Calculated properties

| compound | space group | case | measured | theory | remark | result |
|---|---|---|---|---|---|---|
| cubic TlBr | Pm-3m | - | smallest direct gap 3.05 eV (optical) | DFT-r2SCAN | - | calculated lowest direct bandgap 2.272 eV |
| La2LuInO6 | R3 | - | - | DFT-PBE | - | atomic volume 16 Å³/atom |
| Pb7S6Se | C2/m | uniaxial [001] strain of -1% | - | DFT-PBE | - | conduction-band effective mass 0.15 mₑ |
| TiTaRu2 | Fm-3m | - | - | DFT-PBEsol | doubtful | average DOS within approximately ±0.2 eV of the Fermi level 0.801 states/eV per atom |
| Hf3ZrSe7Te | - | freestanding sheet, +1.2% equibiaxial in-plane strain | - | DFT-PBE | doubtful: the gap is so narrow that the bands may be crossed or inverted | calculated bandgap 0.1 eV |
| alpha-GeTe | R3m | +0.75% (0001) biaxial strain | - | r2SCAN+SOC | - | calculated lowest direct bandgap 0.778 eV |
| Ge5Si3 | Cm | ε_biax = -4.5% in the (001) plane, all other strains zero | - | PET-OMAD-S (machine-learned potential) | - | E(ε) − E(0) 54.48 meV per atom; ⟨σ_∥⟩ (tension positive) -9.945 GPa |
| ZrSiGe2 | Cm | - | - | DFT-PBE | - | average Zr-site bond length (4 nearest neighbors) 2.782 angstrom |